Calculated properties

When a sheet of SnO (+1.2% uniaxial strain along a shortest lattice vector) is calculated with DFT-PBE, the average distance from each atom to its closest neighbor is 2.242 Å, the z$_{max}$ − z$_{min}$ of the atomic positions is 2.354 Å, the smallest first-neighbour distance of oxygen is 2.242 Å, the longest O bond length in the first coordination shell is 2.257 Å and the lateral strain ε$_{lat}$ (in-plane) is -1.232 %.
When WTaCSi (R3m, No. 160) (cell parameters taken from TaNbCSi) is calculated with DFT (LDA), the calculated energy band gap is 0.00 eV.
When Cu$_3$Ni (Cmmm, No. 65) is calculated with PW91, the electronic DOS in a window of about ±0.2 eV centered on the Fermi energy is 0.507 states/eV per atom and the mean magnitude of the group velocity on the Fermi surface is 4.888 10⁵ m/s.
When Na5CoSO2 (P4/mmm) (-1.5% biaxial strain in the (001) plane, other dimensions held) is calculated with DFT-PBE, the average distance from each atom to its closest neighbor is 2.192 Å, the smallest first-neighbour distance of sodium is 2.268 Å and the longest Na bond length in the first coordination shell is 2.295 Å.
We ran DFT-HSE06 on lead scandium niobate (Pmm2, No. 25) and found that its calculated smallest valence-to-conduction band gap at the same k-point is 3.418 eV. Experimentally, Pb2ScNbO6 (alloy, Pm-3m) has a band gap of 3.2 eV (optical absorption edge).
When a two-dimensional structure of SbNbC$_2$ (uniaxial strain ε$_{yy}$ = +2.4%, y in-plane and ⊥ shortest lattice vector) is calculated with HSE06@PBE, the calculated smallest valence-to-conduction band gap at the same k-point is 2.271 eV.
When calcite-type VBO3 (R-3c) (+1% biaxial strain in the (0001) plane, other dimensions held) is calculated with DFT-PBEsol, the net magnetization is 0.40 μB per atom. In the lab, unstrained VBO3 (R-3c) shows a net moment of 0.362 μB/atom (from static magnetisation).
When indium phosphate (I4$_1$/amd, No. 141) is calculated with DFT-PBEsol, the V/N is 11.1 Å³ per atom. In the lab, InPO4 (Cmcm) shows a volume of 11.75 Å³/atom (diffraction).
When GaAlSbBi (P3m1, No. 156) (-0.75% isotropic strain within the (0001) plane) is calculated with DFT-PBE, the V/N is 31.3 Å³ per atom.
We ran DFT-PBE on ScTaIn<sub>2</sub>As<sub>2</sub> (F222) (+1.5% (001) biaxial strain) and found that its calculated energy band gap is 0.00 eV.
When cubic copper(I) selenide (Fm$\bar{3}$m, No. 225) is calculated with PET-OMat-S (machine-learned potential), the arithmetic mean of the Voigt and Reuss shear moduli is 6.14 GPa, the VRH Young's modulus is 17.97 GPa, the elastic tensor component C$_{11}$ is 86.86 GPa, the elastic tensor component C$_{12}$ is 80.11 GPa, the elastic tensor component C$_{44}$ is 9.15 GPa and the ν$_{VRH}$ is 0.464.
When germanium diselenide (I$\bar{4}$2d, No. 122) (uniaxially strained by +1.5% along [001]) is calculated with PET-OMat-S (machine-learned potential) (remark: without LO-TO splitting), the maximum zone-center phonon frequency (no LO-TO splitting) is 279 cm⁻¹.
We ran rev-vdW-DF2 on PbMgO$_2$ (P4mm, No. 99) and found that its V/N is 16.4 Å³ per atom.
We ran DFT-PBE on face-centered cubic nickel and found that its elastic tensor component C$_{11}$ is 278.1 GPa, its elastic tensor component C$_{12}$ is 157.7 GPa and its elastic tensor component C$_{44}$ is 131.0 GPa. As measured, Ni (Fm-3m) has a C11 of 248.1 GPa (fcc, 298 K), a C12 of 147 GPa (cubic, single crystal, 298 K) and a C44 of 124.2 GPa (fcc).
We ran LAK on ordered PdGe$_{0.25}$Si$_{0.75}$ (Pm, No. 6) ((001) plane strained biaxially by +3.6%, remaining dimensions unchanged) and found that its electronic DOS in a window of about ±0.2 eV centered on the Fermi energy is 0.230 states/eV per atom.
When Cr$_2$Mo$_4$CN (P$\bar{3}$m1, No. 164) is calculated with PW91 (remark: doubtful), the electronic DOS in a window of about ±0.2 eV centered on the Fermi energy is 0.771 states/eV per atom.
When Cd2STe (P-4m2) (+1.5% biaxial strain in the (110) plane) is calculated with PET-OMat-S (machine-learned potential), the V/N is 31.3 Å³ per atom.
We ran DFT-PBEsol on ordered AlAs$_{0.8}$Sb$_{0.2}$ (R3m, No. 160) (uniaxially strained by +0.8% along [0001]) and found that its unit-cell parameter a is 4.078 Å, its lattice parameter c is 50.51 Å, its ρ$_{calc}$ is 3.811 g/cm³, its average distance from each atom to its closest neighbor is 2.485 Å, its smallest first-neighbour distance of arsenic is 2.468 Å and its longest As bond length in the first coordination shell is 2.488 Å.
When ordered SnS$_{0.125}$Se$_{0.875}$ (Pm, No. 6) (cell parameters taken from Ge$_8$SSe$_7$) is calculated with rev-vdW-DF2, the average distance from each atom to its closest neighbor is 2.699 Å and the ⟨d⟩ from the Sn site to its 3 NNs is 2.734 Å.
We ran DFT-r2SCAN on Rh$_3$OsB$_8$ (Amm2, No. 38) and found that its heat of formation is -0.14 eV per atom.
When Nb$_2$Hf$_3$C$_5$ (R$\bar{3}$m, No. 166) is calculated with DFT (LDA), the electronic DOS in a window of about ±0.2 eV centered on the Fermi energy is 0.246 states/eV per atom.
We ran DFT-r2SCAN on GaNiPtMn (F$\bar{4}$3m, No. 216) and found that its electronic DOS in a window of about ±0.2 eV centered on the Fermi energy is 0.629 states/eV per atom, its mean magnitude of the group velocity on the Fermi surface is 4.911 10⁵ m/s, its spin polarization around the Fermi energy is -44.80 % and its largest local magnetic moment (spin contribution) is 3.927 μB.
When Na$_3$SbO$_3$ (I$\bar{4}$3m, No. 217) (pressurized to 9 GPa) is calculated with HSE06@PBE, the calculated energy band gap is 4.08 eV.
When ordered Hf$_{0.5}$Zr$_{0.5}$O$_2$ (Pmmn, No. 59) (+2.25% shear, axes [100] and [001]) is calculated with DFT-PBEsol (remark: doubtful: the differences between the cells may be largely numerical noise or rounding), the conduction-band effective mass is 0.89 m_e.
When WSSe (P$\bar{3}$m1, No. 164) ((0001) plane strained biaxially by +3%, remaining dimensions unchanged) is calculated with PBE+D3(BJ), the strain energy per atom is 26.08 meV atom⁻¹ and the direction-averaged in-plane stress σ$_{ip}$ (positive for tension) is 7.157 GPa.
We ran rVV10 on PbSi$_{11}$ (P3m1, No. 156) (remark: doubtful: it includes the strain energy of another functional's geometry) and found that its heat of formation is 0.16 eV per atom.
We ran PET-MAD-S 1.6 (machine-learned potential) on Tl2YAuCl6 (Fm-3m) (remark: without LO-TO splitting) and found that its maximum zone-center phonon frequency (no LO-TO splitting) is 322 cm⁻¹.
We ran DFT-PBEsol on MnFePd6 (Fm-3m) (-1.5% biaxial strain in the (001) plane) and found that its ρ$_{calc}$ is 11.07 g/cm³, its average distance from each atom to its closest neighbor is 2.678 Å, its smallest first-neighbour distance of palladium is 2.678 Å, its longest Pd bond length in the first coordination shell is 2.725 Å and its ε$_⊥$ (normal to the (001) plane) is 1.912 %.
When BiBa$_4$Sb (I4mm, No. 107) ((001) plane strained biaxially by -3%, remaining dimensions unchanged) is calculated with DFT-r2SCAN, the strain energy per atom is 14.93 meV atom⁻¹ and the direction-averaged in-plane stress σ$_{ip}$ (positive for tension) is -1.763 GPa.
We ran rSCAN on a two-dimensional structure of tungsten disulfide and found that its electron affinity (EA) is 4.08 eV.
When ordered Sn$_{0.5}$Ge$_{0.5}$C$_6$ (R3m, No. 160) is calculated with PET-OMat-S (machine-learned potential), the heat of formation is 0.85 eV per atom.
We ran DFT-PBEsol on SnTi$_2$O$_6$ (C222, No. 21) and found that its V/N is 20.8 Å³ per atom.